First-principles data

magnesium orthotitanate (C2/m) / DFT (PBEsol) / formation enthalpy -2.84 eV atom⁻¹; vs observed: Mg2TiO4 (alloy, Fd-3m): formation enthalpy -2163 kJ/mol, or -3.203 eV/atom (298 K, quoted from thermochemical tables)
intermetallic LaCu2Au (P4/mmm) / PET-OMAD-S (machine-learned potential) (remark: doubtful: it relaxed to a cell whose proportions differ from the given one's by over 8%) / formation enthalpy 0.04 eV atom⁻¹
intermetallic AuCu4In3 (Pmm2) / PET-OMAD-S (machine-learned potential) / formation enthalpy 0.09 eV atom⁻¹
In2BNP2 (Cm) / DFT-LDA / formation enthalpy -0.18 eV atom⁻¹
lutetium zirconium sulfide Lu2Zr2S7 (Fd-3m) / DFT (PBEsol) / formation enthalpy -1.57 eV atom⁻¹
barium gold lead telluride BaAu2PbTe4 (I222) / DFT-LDA (remark: doubtful: it relaxed to a cell whose proportions differ from the given one's by over 8%) / formation enthalpy -0.43 eV atom⁻¹
InLiSi2O6 (C222) / vdW-DF-cx (remark: doubtful: it includes the strain energy of another functional's geometry) / formation enthalpy -2.37 eV atom⁻¹
CsRb2TlCl4 (P2/m) / r2SCAN meta-GGA / formation enthalpy -1.96 eV atom⁻¹